Calculated properties

Within GGA-PBE, a sheet of TaAsCl (+1.6% uniaxial strain along a shortest lattice vector) (remark: doubtful: the cells may differ in a second way, such as a distortion that only some of them made, so their differences needn't come from the stated change; without LO-TO splitting) is found to have a highest optical phonon frequency at Γ of 305 cm-1. ordered BaZr₀.₅Ti₀.₅O₃ [Pmm2, orthorhombic] (at 6 GPa) was studied in GGA-PBEsol, where its unit-cell parameter a equals 4.053 Å, its b-axis lattice constant equals 8.019 Å, its length of lattice vector c equals 4.089 Å, its ρ equals 6.369 g/cm3, its mean nearest-neighbour distance equals 2.121 Å and its shortest interatomic distance involving Ti equals 1.839 Å. 4H-zinc sulfide (biaxial ε_∥ = -1.6%, (0001) plane) was studied in Stillinger-Weber (force field), where its strain energy E_s equals 3.955 meV/atom and its average in-plane stress (tensile positive) equals -2.248 GPa. Within PET-OMat-S (machine-learned potential), 24R-silicon carbide is found to have an average volume per atom of 10.5 Å^3/atom. Measurements on it find a volume of 10.37 Å³/atom (24-layer polytype, diffraction). Within GGA-PBE, ZrTiGe4O12 [C2] (+2.4% shear strain between [001] and [010]) (remark: doubtful) is found to have an electron effective mass m* of 1.72 m₀. Within GGA-PBEsol, LaO₇Ta₂Tl [P4/mmm, tetragonal] (remark: doubtful) is found to have an orientationally averaged effective hole mass (harmonic average) of 1.344 m₀. Al₅Co₂Ru₃ [P2/m, monoclinic] (under uniaxial strain of +1.5% in the [100] direction) was studied in SevenNet-0 (machine-learned potential), where its strain energy E_s equals 1.408 meV/atom and its applied uniaxial stress (σ > 0 for tension) equals 2.306 GPa. Within GGA-PBE, cobalt chromate [Cmcm, orthorhombic] ((010) biaxial strain, ε_∥ = +2.4%, ε_⊥ = 0) (remark: doubtful) is found to have an average DOS within approximately ±0.4 eV of the Fermi level of 0.552 states/eV per atom and a spin polarization P close to the Fermi level of -90.17 %.